First-principles data

rock-salt InN was studied in GGA-PBE, where its total density of states (TDOS) at E_F equals 0.013 states/eV per atom, its Voigt–Reuss–Hill shear modulus equals 95.22 GPa, its E_Hill equals 238.2 GPa, its stiffness matrix element C11 equals 251.8 GPa, its stiffness matrix element C12 equals 113.1 GPa and its stiffness matrix element C44 equals 117.8 GPa.
Within GGA-PBEsol, InCu (space group P4/mmm) (Cmmm starting structure) is found to have a ΔE_f of 0.1 eV/atom.
Within GGA-PBE, Y2InGaO6 (space group P-6m2) (+3.6% shear strain between [11-20] and [0001]) is found to have an electron band mass of 0.37 m₀.
Within GLLB-SC, Mo4Te7S (space group Cm) is found to have an electron band mass of 0.67 m₀.
Within GGA-PBEsol, Zr8C3N5 (space group C2/m) (C2/m order with 46% unlike pairs) is found to have a density of 7.136 g/cm³, an average distance from each atom to its closest neighbor of 2.287 Å, an a-axis lattice constant of 10.79 Å, a lattice parameter b of 3.252 Å, a unit-cell edge length c of 11.26 Å and a conventional-cell β of 100.0 °.
Within r²SCAN, InBNAs (space group R3m) (at 2 GPa) is found to have an a-axis lattice constant of 3.133 Å, a unit-cell edge length c of 41.87 Å, a density of 6.006 g/cm³, an average distance from each atom to its closest neighbor of 1.996 Å and a mean first-shell distance at the In site of 2.106 Å.
MnIn2TiO6 (space group P-6m2) (-3% uniaxial strain along [11-20], other dimensions held) was studied in revPBE (remark: doubtful: the average over energy may be far from the value at the Fermi level itself, and can even change the other way), where its DOS near E_F (about ±0.2 eV) equals 0.311 states/eV per atom and its spin polarization near the Fermi level equals 13.82 %.
Within GGA-PBE, Zn3InScO6 (space group R3m) is found to have a density of 5.280 g/cm³, an average distance from each atom to its closest neighbor of 2.019 Å, an a-axis lattice constant of 3.397 Å, a unit-cell edge length c of 42.67 Å and an average distance from the Sc site to its 5 nearest neighbors of 2.036 Å.
CrNiBAs (space group Pm) (at 6 GPa) was studied in GGA-PBEsol, where its a-axis lattice constant equals 5.324 Å, its lattice parameter b equals 2.962 Å, its unit-cell edge length c equals 5.859 Å, its density equals 7.478 g/cm³, its average distance from each atom to its closest neighbor equals 2.127 Å and its mean first-shell distance at the Cr site equals 2.126 Å.
ordered Si0.5Ge0.5 (space group Pmna) was studied in LDA (remark: without LO-TO splitting), where its highest optical phonon frequency at Γ equals 491 cm⁻¹. In the lab, Si0.5Ge0.5 (diamond-type random alloy, Fd-3m) shows a highest zone-centre phonon of 490 cm⁻¹ (film, 300 K, Raman scattering).
V2B3 (space group Cmcm) (+4.5% shear strain between [001] and [010]) was studied in r²SCAN, where its DOS near E_F (about ±0.2 eV) equals 0.376 states/eV per atom, its strain energy equals 13.61 meV atom⁻¹ and its tangential stress equals 11.73 GPa.
AlAg (space group Pmmn) ((010)-plane biaxial strain: +1.2%) was studied in PET-MAD-S 1.6 (machine-learned potential), where its strain energy equals 1.950 meV atom⁻¹ and its mean in-plane stress σ_∥ (positive = tensile) equals 1.503 GPa.
Within PET-OMat-S (machine-learned potential), Pb3C2Ge (space group P6_3mc) is found to have an average volume per atom of 24 A^3/atom.
SnZnS2 (space group P-6m2) (at 1 GPa) was studied in HSE06@PBE, where its calculated electronic band gap equals 0.9 eV.
Within LDA, CdZnS2 (space group P3m1) is found to have an average volume per atom of 21 A^3/atom.
In2CdMg2SiO8 (space group Cm) was studied in PET-OMAD-S (machine-learned potential), where its average volume per atom equals 12 A^3/atom.
Within GGA-PBEsol, AlGaIn4P6 (space group Cm) (uniaxial strain ∥ [100]: -3%) is found to have a directional harmonic mean hole mass ⟨1/m_h*⟩⁻¹ of 0.209 m₀, a strain energy of 4.596 meV atom⁻¹ and a uniaxial tensile stress (negative in compression) of -1.955 GPa.
AlB5P6 (space group Amm2) was studied in PBE+D3(BJ), where its density equals 2.268 g/cm³, its average distance from each atom to its closest neighbor equals 1.881 Å, its a-axis lattice constant equals 6.817 Å, its lattice parameter b equals 3.277 Å, its unit-cell edge length c equals 17.49 Å and its mean first-shell distance at the P site equals 1.878 Å.
Sn2AgAu2 (space group I4_1/amd) was studied in GGA-PBE, where its average volume per atom equals 23 A^3/atom.
Hf3ZrN2 (space group Amm2) (at 15 GPa) was studied in GGA-PBEsol, where its average volume per atom equals 14 A^3/atom.
VN (space group P6_3/mmc) ((0001)-plane biaxial strain: +0.5%) was studied in GFN1-xTB (tight binding), where its strain energy equals 1.142 meV atom⁻¹ and its mean in-plane stress σ_∥ (positive = tensile) equals 1.683 GPa.
Within LDA, NiPtCo6 (space group P-6m2) is found to have a DOS near E_F (about ±0.2 eV) of 0.733 states/eV per atom, a spin polarization near the Fermi level of -52.44 % and a largest single-site spin moment (m_max) of 1.684 μB.
W4S3Se4Te (space group Cm) (uniaxial strain ∥ [010]: -0.8%) was studied in GFN1-xTB (tight binding), where its directional harmonic mean hole mass ⟨1/m_h*⟩⁻¹ equals 1.070 m₀, its strain energy equals 0.718 meV atom⁻¹ and its uniaxial tensile stress (negative in compression) equals -1.610 GPa.
hexagonal diamond Si (space group P63/mmc) (+2.4% uniaxial strain along [0001]) was studied in modified Tersoff (force field), where its lowest optical-branch frequency at the BZ center (negative for an imaginary mode) equals 206.7 cm⁻¹.
GeS (space group R3m) was studied in MACE-MPA-0 (machine-learned potential), where its Voigt–Reuss–Hill shear modulus equals 20.29 GPa, its E_Hill equals 53.01 GPa, its stiffness matrix element C11 equals 90.15 GPa, its stiffness matrix element C12 equals 32.66 GPa, its stiffness matrix element C13 equals 37.61 GPa and its stiffness matrix element C33 equals 43.58 GPa.
BaTaO3 (space group Pm-3m) (+3% biaxial strain in the (111) plane, other dimensions held) was studied in PET-OMAD-S (machine-learned potential), where its lowest optical-branch frequency at the BZ center (negative for an imaginary mode) equals 77.49 cm⁻¹.
Be5Fe2Al4 (space group C2/m) (-1.2% biaxial strain in the (001) plane) was studied in GGA-PBE, where its average volume per atom equals 11 A^3/atom.
As2YB3N6 (space group P3m1) (at 8 GPa) was studied in PBE+D3(BJ), where its a-axis lattice constant equals 2.693 Å, its unit-cell edge length c equals 19.61 Å, its density equals 4.788 g/cm³, its average distance from each atom to its closest neighbor equals 1.769 Å and its average distance from the Y site to its 3 nearest neighbors equals 2.111 Å.
Within EAM (force field), CoNiCu2 (space group Pmm2) is found to have a B_0 of 141 GPa.
ordered CoGa0.5Al0.5 (space group P4/mmm) was studied in WC, where its DOS near E_F (about ±0.2 eV) equals 0.518 states/eV per atom and its average Fermi velocity equals 2.572 10⁵ m/s.
A 2D sheet of PtTe2 was studied in GGA-PBE, where its ionization potential equals 4.8 eV.
AlGaInScS6 (space group R3) ((11-20)-plane biaxial strain: -1%) was studied in PET-OMAD-S+D3(BJ) (machine-learned potential), where its strain energy equals 1.743 meV atom⁻¹ and its mean in-plane stress σ_∥ (positive = tensile) equals -1.476 GPa.